| Compound | Space group | Functional | V/N [Å³/atom] | measured |
|---|---|---|---|---|
| monoclinic silver(I) carbonate | - | GGA-PBE | 13.6 | volume = 12.57 Å³/atom (diffraction) |
| BaGa₄Sn | P3m1 | r²SCAN | 24.3 | - |
| NbMo₂ | P-3m1 | GGA-PBEsol | 16.4 | - |
| NbInN₂ | P4/mmm | GGA-PBEsol | 11.7 | - |